First-principles data

Compound; Symmetry; System; observed; Method; Volume [Å³ per atom]
orthorhombic tridymite (SiO2); C2221, orthorhombic; at 1.5 GPa; SiO2 (C2221) at ambient pressure: volume 15.08 Å³/atom (diffraction); non-SCC DFTB (tight binding); 12.9
tetragonal Cu2BaS2; I41/amd, tetragonal; -; Cu2BaS2 (Pnma): volume 19.67 Å³/atom (diffraction); LC-ωPBE; 24.9
tetragonal MoSi2; P4/mmm, tetragonal; -; MoSi2 (I4/mmm): volume 13.42 Å³/atom (diffraction); GGA-PBEsol; 16.2
NiGe; P6/mmm; -; NiGe (Pnma): volume 13.40 Å³/atom (diffraction); PET-OMat-S (machine-learned potential); 14.4
hexagonal BeO; P63/m, hexagonal; at 1.5 GPa; BeO (P63mc) at ambient pressure: volume 6.90 Å³/atom (diffraction); r2SCAN meta-GGA; 8.1
tetragonal RuNiSrGe2; I-4m2, tetragonal; +3% biaxial strain in the (001) plane; -; r²SCAN+rVV10; 18.7
monoclinic Pt2P3N; P21, monoclinic; -4.5% uniaxial strain along [010]; -; MACE-MPA-0 (machine-learned potential); 14.2
tetragonal GaNaGeO4; I-4, tetragonal; -; -; r2SCAN meta-GGA; 14.3